compound, symmetry, system, functional, remark, result, measured
Y3CoGaS7, P63, spins alternating (0001) planes, r2SCAN, -, length of lattice vector a 9.532 Å; c 6.158 Å; density 4.248 g/cm^3; average nearest-neighbor distance 2.412 Å, Y3CoGaS7 (P63): a = 9.547 Å (powder XRD)
trigonal Li14MnCuO9, P3, -, r2SCAN+rVV10, "doubtful: the run may have ended in a false, metastable or unconverged electronic or spin state", net magnetic moment μ 0.20 Bohr magnetons per atom, -
rhombohedral RbSmO2, R-3m, +1.5% strain applied along the [0001] axis, HSE06, -, calculated Eg 0.00 eV, -
Ba3Be3As2PH3, R3, "+2.4% biaxial strain in the (10-10) plane, other dimensions held", PBEsol, -, calculated Eg 1.35 eV, -
tetragonal Cd3LaZr2, P4/mmm, -, BEEF-vdW, -, atomic volume 24.2 Å³ per atom, -
rhombohedral HgIn4As4Se, R3m, -, HSE06, -, calculated minimum direct band gap 0.277 eV, -
tetragonal Ti2CrIr2NiAl2, P-4m2, using the Ti2CrIr2NiGa2 cell parameters, LDA, -, net magnetic moment μ 0.11 Bohr magnetons per atom, -
rhombohedral KRhSe2, R-3m, -, LDA, doubtful: it includes the strain energy of another functional's geometry, E_f -0.76 eV per atom, -
tetragonal Mn4Fe3Ni, P-4m2, -, optB88-vdW, doubtful: it includes the strain energy of another functional's geometry, E_f 0.03 eV per atom, -
Ta2MoS5Se, Cm, +3% shear strain between [100] and [010], HSE06+D3(BJ), -, calculated Eg 0.00 eV, -
rhombohedral Hf3In2, R-3m, under 0.5 GPa, rSCAN, -, density of states within about 0.2 eV of the Fermi energy 0.892 states/eV per atom, -
orthorhombic Ni3Cu2Zn3, Immm, "+3% biaxial strain parallel to (001), zero out-of-plane strain", PBEsol, -, density of states within about 0.2 eV of the Fermi energy 0.416 states/eV per atom; strain energy Es 23.60 meV per atom; average of the two in-plane principal stresses (tension taken as positive) 10.19 GPa, -
wurtzite MgSe, P63mc, -1.5% uniaxial strain along [1-100], PBEsol, -, atomic volume 26.0 Å³ per atom, -
cubic Rb3SbTe4, I-43m, -, r2SCAN, -, reciprocal of the direction-averaged inverse hole effective mass 1.135 mₑ; second-order elastic constant C11 22.26 GPa; second-order elastic constant C12 5.29 GPa; second-order elastic constant C44 -0.23 GPa, -
trigonal Ca2PbCl6, P-31m, -, PET-OMat-S+D3(BJ) (machine-learned potential), -, atomic volume 28.7 Å³ per atom, -
orthorhombic Zr2N2Te, Immm, (001) in-plane biaxial strain of +2%, r2SCAN, -, median energy of optical transitions 4.203 eV; strain energy Es 11.86 meV per atom; average of the two in-plane principal stresses (tension taken as positive) 4.841 GPa, -